formula  symmetry  case  theory  volume [Å³ per atom]  experimental value
Ca4Au2AsP  P2/m  -  PET-MAD-S 1.6+D3(BJ) (machine-learned potential)  26.5  -
IrIn6  P4/mmm  -3% isotropic strain within the (110) plane  DFT-HSE06  23.3  -
RbPN2  Fd-3m  -  DFT (LDA)  12.8  -
CuC2NH2I  P-1  -  HSE06+D3  15.4  -
SnSi3  Pmmn  -  r²SCAN+rVV10  23.2  -
Ag2TlInI4  P2/m  -  DFT-PBEsol  32.5  -
Sr2Ag6Al3Ga  P-6m2  -  DFT-r2SCAN  20.7  -
Ba2Br5  Ibam  -1.5% isotropic strain within the (001) plane  DFT-r2SCAN  32.4  -
Cs3BrI2  P-3m1  -  DFT-PBEsol  52.6  -
YScAl4  F-43m  -  WC  18.8  -
WAl2  Cmcm  -  HSE12s  14.9  -
Cs2KNb3O9  P3m1  -  DFT-r2SCAN  14.5  -
Ba3NF3  P2_1/m  -  PBEsol+D3  21.9  -
V2W  P-3m1  -  DFT-r2SCAN  14.1  -
15R-ZnS  R3m  -  PET-OMAD-S (machine-learned potential)  19.2  volume 19.85 Å³/atom (15-layer polytype, diffraction)
zinc-blende AlSb  -  -  DFT-r2SCAN  29.5  volume 28.86 Å³/atom (diffraction)
1T-VS2  -  +2.4% [11-20] uniaxial strain  rVV10  17.9  -
Mg2Nb2S7  C2/m  -  DFT-HSE06  24.8  -
InGaAl2Sb4  Cm  -  DFT-HSE06  30.6  -
YScSe2  R3m  -  HISS  22.0  -
TiSi2C3  P3m1  -1% uniaxial strain along [0001]  DFT-r2SCAN  11.2  -
AgAuCl4  C2/c  -1% isotropic strain within the (001) plane  r²SCAN+D3(BJ)-ATM+SOC  24.4  unstrained AgAuCl4 (C2/c): volume 24.88 Å³/atom (diffraction)
NbVBr6  I4/mmm  -  DFT-r2SCAN  34.9  -
In3GaS6  R3  -  DFT-HSE06  21.1  -